Calculated properties

1. Bi2TlSbTe2I6 (010) surface in C2: r²SCAN+rVV10 surface energy 0.2 J/m²
2. PbHfO3 (lead hafnium oxide) in I4/m: HSE06 computed band gap 3.4 eV [experiment: PbHfO3 (perovskite, Pbam): band gap = 3.4 eV (optical measurement)]
3. Ag2MgGeTe4 in Pc: HSE06 computed band gap 1.3 eV
4. VGaPd2O4 in R-3m: r²SCAN density 7.30 g/cm³, energy above competing phases 127 meV/atom, cohesive energy 5.01 eV/atom, states at Fermi level 0.16 per eV per atom